When orthorhombic MnPSe (Pmn21, No. 31) is calculated with PBEsol, the lowest optical phonon at the zone centre (negative if imaginary) is 158.1 cm⁻¹.
We ran r2SCAN+rVV10 on trigonal Zr2SSe2Te (P3m1, No. 156) (at the lattice parameters of Ge2SSe2Te) and found that its lowest optical phonon at the zone centre (negative if imaginary) is 28.06 cm⁻¹.
We ran PET-OMAD-S (machine-learned potential) on Ga2AlB3N2P4 (Cm) and found that its lowest optical phonon at the zone centre (negative if imaginary) is 91.71 cm⁻¹.
When tetragonal CaMgIn (P4/nmm, No. 129) (at 1 GPa) is calculated with PET-OMat-S (machine-learned potential), the lowest optical phonon at the zone centre (negative if imaginary) is 71.27 cm⁻¹.
When KNaCdSe2 (I-4m2) is calculated with PET-OMAD-S (machine-learned potential), the lowest optical phonon at the zone centre (negative if imaginary) is 47.82 cm⁻¹.
When orthorhombic CaLaNiCu (Amm2, No. 38) (-3% uniaxial strain parallel to [001]) is calculated with PET-OMAD-S (machine-learned potential) (remark: doubtful: it relaxed to a cell whose proportions differ from the given one's by over 8%), the lowest optical phonon at the zone centre (negative if imaginary) is 112.6 cm⁻¹.
When CdHgS2 (I-42d) is calculated with PBEsol, the lowest optical phonon at the zone centre (negative if imaginary) is 30.71 cm⁻¹ and the lattice thermal conductivity along the c axis at 300 K is 1.706 W/(m K).
When NiIn2 (Fm-3m) (-1% biaxial strain in the (001) plane) is calculated with SevenNet-l3i5 (machine-learned potential), the lowest optical phonon at the zone centre (negative if imaginary) is 111.1 cm⁻¹.
When Lu2Mn3NiGa4 (C222) is calculated with MACE-MPA-0 (machine-learned potential) (remark: not the ground state), the lowest optical phonon at the zone centre (negative if imaginary) is 46.73 cm⁻¹.
We ran HSE06 on tetragonal SnTiGe2Te2 (P4mm, No. 99) and found that its lowest optical phonon at the zone centre (negative if imaginary) is 30.40 cm⁻¹.
When tetragonal Li2LaAlO4 (I-42m, No. 121) is calculated with HSE06, the lowest optical phonon at the zone centre (negative if imaginary) is 176.3 cm⁻¹.
We ran r²SCAN on monoclinic bismuth ferrite (Pm, No. 6) (remark: not the ground state; doubtful) and found that its lowest optical phonon at the zone centre (negative if imaginary) is 52.31 cm⁻¹.
When tetragonal LiZn2ScO4 (I-42m, No. 121) is calculated with HSE06, the lowest optical phonon at the zone centre (negative if imaginary) is 157.9 cm⁻¹.
When orthorhombic ZrCoZn (Cmcm, No. 63) (-1.6% uniaxial strain parallel to [001]) is calculated with PBEsol, the lowest optical phonon at the zone centre (negative if imaginary) is 129.2 cm⁻¹.
We ran PBEsol on tetragonal TaVIr6Al4 (I4/mmm, No. 139) (+2.4% uniaxial strain parallel to [001]) and found that its lowest optical phonon at the zone centre (negative if imaginary) is 86.26 cm⁻¹.
When trigonal Se (P3121) (-2% biaxial strain in the (10-10) plane) is calculated with r2SCAN+D3(BJ), the lowest optical phonon at the zone centre (negative if imaginary) is 108.8 cm⁻¹, the mean lattice thermal conductivity at 300 K is 1.805 W/(m K), the lattice thermal conductivity across the c axis at 300 K is 0.819 W/(m K), the lattice thermal conductivity along the c axis at 300 K is 3.776 W/(m K) and the mean lattice thermal conductivity at 300 K with a single isotope of each element is 1.833 W/(m K). In the lab, unstrained Se (P3121) shows a thermal conductivity of 2.04 W/(m K) (300 K) and a thermal conductivity of 4.52 W/(m K) (along c, 300 K, compiled reference value). In the lab, unstrained Se (gray, P3121) shows a thermal conductivity of 1.31 W/(m K) (in the basal plane, 300 K).